With HSE06, we obtain for Hg<sub>3</sub>PbSe<sub>4</sub> [P-43m] a calculated VBM–CBM gap of 0.78 eV.
Calculations on Cl<sub>4</sub>InK<sub>2</sub>Rb [P2/m] with DD-RSH-CAM yield a calculated VBM–CBM gap of 5.88 eV.
Calculations on GaGeRb [P6<sub>3</sub>/mmc] (using the KGaGe cell parameters) with PBEsol (remark: doubtful: the gap is so narrow that the bands may be crossed or inverted) yield a calculated VBM–CBM gap of 0.13 eV.
With mTASK, we obtain for MgRhTiTl [F-43m] a calculated VBM–CBM gap of 0.78 eV.
With WC, we obtain for ZrRuNiZn [F-43m] a calculated VBM–CBM gap of 0.00 eV.
Calculations on BaO<sub>8</sub>Se<sub>2</sub>Sr [P-3m1] with LDA yield a calculated VBM–CBM gap of 3.86 eV.
With revTPSS, we obtain for Cd2Sn2ZnSe5 [R3m] a calculated VBM–CBM gap of 0.21 eV.
Calculations on GeTiO4 [P2/c] with HSE06 yield a calculated VBM–CBM gap of 3.92 eV.
In the lab, unstrained NbB (Cmcm) shows a band gap of 0 eV (a metal, no gap). Calculations on CrB-type niobium monoboride [Cmcm] (+1.6% isotropic strain within the (001) plane) with HSE06 yield a calculated VBM–CBM gap of 0.00 eV.
Calculations on Al<sub>4</sub>CO<sub>4</sub> (aluminum tetraoxycarbide) [Cmc2<sub>1</sub>] (+0.5% isotropic strain within the (001) plane) with HISS yield a calculated VBM–CBM gap of 5.86 eV.
With HISS+SOC, we obtain for Al<sub>3</sub>Mg [Pm-3m] a calculated VBM–CBM gap of 0.00 eV.
Calculations on YOs [P63/mmc] with HSE03 yield a calculated VBM–CBM gap of 0.00 eV.
With r2SCAN+D3(BJ), we obtain for Ag<sub>2</sub>BaSSeSiTe<sub>2</sub> [Cm] a calculated VBM–CBM gap of 1.00 eV.
Calculations on AgBi3O6 [P2/m] with HSE03 yield a calculated VBM–CBM gap of 1.32 eV.
With DD-RSH-CAM, we obtain for Ca<sub>2</sub>Cu<sub>4</sub>SSe<sub>3</sub> [Cm] a calculated VBM–CBM gap of 2.42 eV.
With HSE06, we obtain for Ba<sub>2</sub>NbO<sub>6</sub>Sb [C2/m] a calculated VBM–CBM gap of 2.21 eV.
Calculations on Au<sub>2</sub>CuHf [P4/mmm] with r2SCAN yield a calculated VBM–CBM gap of 0.00 eV.
Calculations on Cd<sub>6</sub>S<sub>2</sub>SeTe<sub>3</sub> [P3m1] with MS1 yield a calculated VBM–CBM gap of 0.33 eV.
Calculations on GeSiTa<sub>2</sub>Ti<sub>2</sub> [P4mm] with HISS+SOC yield a calculated VBM–CBM gap of 0.00 eV.
With PBE0, we obtain for Mg<sub>4</sub>STe<sub>3</sub> [Cm] (+2% isotropic strain within the (001) plane) a calculated VBM–CBM gap of 3.25 eV.
Calculations on AgTa<sub>3</sub> [Cmmm] with HSEsol yield a calculated VBM–CBM gap of 0.00 eV.
With LDA+SOC, we obtain for Ag<sub>2</sub>As<sub>2</sub>BaCa [P-3m1] (+1% isotropic strain within the (11-20) plane) a calculated VBM–CBM gap of 0.00 eV.
With HSE06, we obtain for CHf<sub>3</sub>N<sub>3</sub>Ti [P4mm] a calculated VBM–CBM gap of 0.00 eV.
Calculations on Cd2Hg3STe4 [R3m] with LDA yield a calculated VBM–CBM gap of 0.00 eV.